[GGA-PBEsol] AuCuAl2 (space group P3m1): volume = 15.1 Å³ per atom
[HSE06@PBE] lithium borocarbide (LiBC) (space group P63/mmc), pressure: 3 GPa: theoretical band gap = 1.63 eV
[GGA-PBEsol] VNbCP (space group R3m): energy of formation = -0.66 eV per atom
[PET-OMAD-S (machine-learned potential)] hexagonal close-packed magnesium metal: volume = 22.4 Å³ per atom [measured: volume 23.24 Å³/atom (diffraction)]